Relaxed structures from a DFT study of SiGe (F-43m) with Be on 3.12% of the Si sites (7.3×10²⁰ cm⁻³); ordered alloy, periodic array of neutral dopants, at the undoped r2SCAN lattice

They can include metastable forms, forms that only their symmetry keeps from distorting, and reference structures, such as a clean host or a free molecule. Many lattices were held, and may come from another functional.

A doped cell (1 Be, 32 Ge and 31 Si atoms), relaxed in r2SCAN on the undoped crystal's lattice:
64
Lattice="11.0936 0 0 0 11.0936 0 0 0 11.0936" pbc="T T T"
Ge 0.003 0.01 0.001
Ge 5.556 0.008 0.004
Ge 2.784 2.781 0.002
Ge 8.319 2.778 0.011
Ge 5.555 5.546 0.015
Ge 11.089 5.541 0.006
Ge 2.778 8.319 0.001
Ge 8.32 8.317 0.002
Si 1.393 1.396 1.391
Si 6.913 1.413 1.41
Si 4.19 4.137 1.411
Si 9.684 4.184 1.411
Si 1.39 6.929 1.391
Si 6.963 6.912 1.41
Si 4.169 9.708 1.389
Si 9.707 9.71 1.387
Ge 2.783 0.006 2.776
Ge 8.32 0.014 2.774
Ge 11.083 2.778 2.776
Ge 2.792 5.545 2.776
Ge 5.553 8.307 2.776
Ge 11.092 8.318 2.775
Ge 5.632 2.856 2.852
Ge 8.242 5.468 2.852
Si 4.188 1.414 4.133
Si 9.684 6.911 4.132
Si 9.684 1.413 4.181
Si 1.389 4.163 4.159
Be 6.937 4.162 4.159
Si 4.187 6.911 4.185
Si 1.389 9.709 4.157
Si 6.935 9.709 4.159
Ge 5.553 0.02 5.542
Ge 11.091 0.008 5.538
Ge 2.792 2.779 5.542
Ge 8.243 2.855 5.463
Ge 5.63 5.469 5.464
Ge 11.078 5.546 5.541
Ge 2.78 8.318 5.542
Ge 8.319 8.307 5.541
Si 1.39 1.393 6.925
Si 6.963 1.414 6.908
Si 9.685 4.136 6.907
Si 4.187 4.188 6.907
Si 1.388 6.929 6.927
Si 6.911 6.911 6.907
Si 4.169 9.71 6.926
Si 9.705 9.708 6.925
Ge 2.779 0.004 8.316
Ge 8.32 0.005 8.313
Ge 0 2.779 8.313
Ge 5.553 2.779 8.303
Ge 2.781 5.545 8.315
Ge 8.319 5.544 8.302
Ge 0 8.32 8.317
Ge 5.553 8.317 8.315
Si 4.169 1.394 9.704
Si 9.705 1.394 9.704
Si 1.389 4.162 9.706
Si 6.936 4.162 9.705
Si 4.168 6.93 9.707
Si 9.705 6.928 9.704
Si 1.389 9.71 9.706
Si 6.937 9.709 9.705
